DFT results

crystal, space group, system, functional, computed E_gap [eV], experiment
MgGeN2, P3m1, "(11-20) surface, 6.4 Å film", HSE06@PBE, 2.3, "MgGeN2 (Pna21): band gap 4.28 eV (film, optical transmittance)"
chalcopyrite CuInS2, I-42d, "(110) surface, 7.9 Å film", r2SCAN meta-GGA, 0.9, "bulk CuInS2 (chalcopyrite, I-42d): band gap 1.53 eV"
MnNiAl2, P4/mmm, "(110) surface, 9.9 Å film", DFT (PBEsol), 0.0, -
orthorhombic Sn3HfO8, Immm, -, RPBE, 1.0, -